DFT results

K2BaOs4O12 (R-3); r2SCAN+rVV10; maximum on-site magnetic moment: 1.15 μ_B; magnetisation μ0M: 0.00 T; energy gain of the FM state over the most stable alternative spin configuration: -242 meV per magnetic atom
Co2Ni2Pt (No. 139); r2SCAN; maximum on-site magnetic moment: 2.08 μ_B; magnetisation μ0M: 1.13 T; abs(P(EF)): 55 %; energy gain of the FM state over the most stable alternative spin configuration: 24 meV per magnetic atom
CrVO4 (Cmmm); r2SCAN; maximum on-site magnetic moment: 2.08 μ_B; magnetisation μ0M: 0.61 T; abs(P(EF)): 100 %; energy gain of the FM state over the most stable alternative spin configuration: 20 meV per magnetic atom; vs expt.: CrVO4 (CrVO4 type, Cmcm): ordered moment 2.1 μB (for Cr, neutron diffraction)
Ta7CrFe8Sb8 (No. 216); r2SCAN; maximum on-site magnetic moment: 2.93 μ_B; magnetisation μ0M: 0.03 T; abs(P(EF)): 100 %; energy gain of the FM state over the most stable alternative spin configuration: 4 meV per magnetic atom
NbMoO5 (Cm); r2SCAN+U (remark: the magnetic order is undecided); maximum on-site magnetic moment: 0.43 μ_B; magnetisation μ0M: 0.12 T; energy gain of the FM state over the most stable alternative spin configuration: 0.0 meV per magnetic atom
Mn2HF3 (No. 164); r2SCAN+U; maximum on-site magnetic moment: 4.27 μ_B; magnetisation μ0M: 0.00 T; energy gain of the FM state over the most stable alternative spin configuration: -37 meV per magnetic atom
Mn2CoB2 (No. 65); r2SCAN; maximum on-site magnetic moment: 2.71 μ_B; magnetisation μ0M: 1.76 T; abs(P(EF)): 53 %; energy gain of the FM state over the most stable alternative spin configuration: 52 meV per magnetic atom
spinel MnIn2O4; r2SCAN; maximum on-site magnetic moment: 4.09 μ_B; magnetisation μ0M: 0.00 T; energy gain of the FM state over the most stable alternative spin configuration: -16 meV per magnetic atom
LiPdCrO4 (No. 74); r2SCAN+U; maximum on-site magnetic moment: 0.88 μ_B; magnetisation μ0M: 0.15 T; abs(P(EF)): 100 %; energy gain of the FM state over the most stable alternative spin configuration: 24 meV per magnetic atom
Bi2FeCrO6 (bismuth iron chromium oxide) (No. 4); r2SCAN+U; maximum on-site magnetic moment: 3.92 μ_B; magnetisation μ0M: 0.00 T; energy gain of the FM state over the most stable alternative spin configuration: -57 meV per magnetic atom
Al2V2S5 (No. 160); r2SCAN+rVV10; maximum on-site magnetic moment: 2.22 μ_B; magnetisation μ0M: 0.00 T; energy gain of the FM state over the most stable alternative spin configuration: -229 meV per magnetic atom
MnFeCo4AlSi (No. 123); r2SCAN; maximum on-site magnetic moment: 3.07 μ_B; magnetisation μ0M: 1.32 T; abs(P(EF)): 99 %; energy gain of the FM state over the most stable alternative spin configuration: 108 meV per magnetic atom
Cs2CoTeO6 (No. 164); r2SCAN+U (remark: the magnetic order is undecided); maximum on-site magnetic moment: 1.08 μ_B; magnetisation μ0M: 0.06 T; energy gain of the FM state over the most stable alternative spin configuration: 0.0 meV per magnetic atom
KFe2As2 (No. 139); r2SCAN; maximum on-site magnetic moment: 2.94 μ_B; magnetisation μ0M: 0.00 T
AgBi2Cu3O7 (No. 10); HSE06 (remark: the magnetic order is undecided); maximum on-site magnetic moment: 0.69 μ_B; magnetisation μ0M: 0.04 T; energy gain of the FM state over the most stable alternative spin configuration: 0.0 meV per magnetic atom
TiV2Pt (No. 131); r2SCAN; maximum on-site magnetic moment: 0.80 μ_B; magnetisation μ0M: 0.00 T; abs(P(EF)): 0.00 %; energy gain of the FM state over the most stable alternative spin configuration: -6 meV per magnetic atom
La3NdNi2Ti2O12 (P-1); r2SCAN (remark: 4f moments left out); maximum on-site magnetic moment: 1.59 μ_B; magnetisation μ0M: 0.00 T; energy gain of the FM state over the most stable alternative spin configuration: -90 meV per magnetic atom
La3Ni2O7 (La327) (No. 11); r2SCAN+U; maximum on-site magnetic moment: 1.52 μ_B; magnetisation μ0M: 0.00 T; energy gain of the FM state over the most stable alternative spin configuration: -11.4 meV per magnetic atom; vs expt.: La3Ni2O7 (Cmcm): ordered moment 0.66 μB (powder, for Ni, 4 K, muon spin rotation)
Co2Ti10N5I3 (P-4m2); PBEsol (remark: the magnetic order is undecided); maximum on-site magnetic moment: 1.52 μ_B; magnetisation μ0M: 0.07 T; abs(P(EF)): 28 %; energy gain of the FM state over the most stable alternative spin configuration: -1 meV per magnetic atom
HfVO3 (No. 161); r2SCAN+U; maximum on-site magnetic moment: 2.16 μ_B; magnetisation μ0M: 0.00 T; energy gain of the FM state over the most stable alternative spin configuration: -37 meV per magnetic atom
V6NiSi (No. 200); r2SCAN; maximum on-site magnetic moment: 0.37 μ_B; magnetisation μ0M: 0.32 T; abs(P(EF)): 38 %; energy gain of the FM state over the most stable alternative spin configuration: 12 meV per magnetic atom
YAl (No. 63); r2SCAN (remark: the magnetic order is undecided); maximum on-site magnetic moment: 0.15 μ_B; magnetisation μ0M: 0.09 T; abs(P(EF)): 21 %
columbite-type nickel metavanadate; r2SCAN+U (remark: the magnetic order is undecided); maximum on-site magnetic moment: 1.67 μ_B; magnetisation μ0M: 0.26 T; energy gain of the FM state over the most stable alternative spin configuration: 0.0 meV per magnetic atom
ZnMn2WN4 (No. 82); HSE06; maximum on-site magnetic moment: 3.98 μ_B; magnetisation μ0M: 0.00 T; energy gain of the FM state over the most stable alternative spin configuration: -174 meV per magnetic atom